| Compound | Symmetry | System | Theory | Remark | Result | measured |
|---|---|---|---|---|---|---|
| rhombohedral Hf4CsS8 | #166 | - | r2SCAN+rVV10 | - | volume 29.6 Å³/atom | - |
| Chevrel-phase Mo3S4(10-11) surface | - | - | RPBE | - | adsorption energy of O by RPBE 0.47 eV; adsorption energy of C by RPBE 3.90 eV; adsorption energy of C less that of O by RPBE 3.432 eV | - |
| triclinic GaSe2 | #2 | - | r²SCAN | - | electronic permittivity by r2SCAN 6.67 | - |
| tetragonal NiZrGe2 | #129 | - | r²SCAN | another defect is cheaper | energy of the cheapest swap of two unlike atoms 1.82 eV | - |
| A15 PtNb3(211) surface | #223 | - | r2SCAN+rVV10 | - | surface energy 2.85 J/m2 | - |
| monoclinic Nb3CrSe10 | #8 | - | r2SCAN+rVV10 | the magnetic order is undecided | largest atomic moment 2.79 μB; magnetisation 0.09 T; size of the spin polarisation at Fermi level 32 % | - |
| NaAg7Ga8O16 | P1 | (111) surface | r²SCAN | may be polar | surface energy 1.02 J/m2 | - |
| orthorhombic ZnAs | #61 | - | r2SCAN+D4 | - | calculated band gap 0.63 eV | band gap = 0.9 eV (diffuse reflectance) |
| Cs2CeO3 | Cmc21 | - | r²SCAN | - | density 5.22 g/cm³; energy above competing phases -37 meV/atom; cohesive energy 4.83 eV/atom | - |
| tetragonal Ti4LiN4(001) surface | #87 | - | r²SCAN | - | work function 2.98 eV | - |
| HfNi15Sn4 | P4/mmm | (115) surface | r²SCAN | - | adsorption energy of H2O by r2SCAN -1.01 eV; adsorption energy of NH3 by r2SCAN -1.25 eV; adsorption energy of H2O less that of NH3 by r2SCAN 0.233 eV | - |
| cubic GaIn3O6 | #206 | Ni interstitial | the study of a defect (r2SCAN, against HSE06's band edges) | - | defect's formation energy in mid-gap, under the growth that favours it 0.95 eV; interstitial's formation energy in mid-gap, from its element 0.95 eV | - |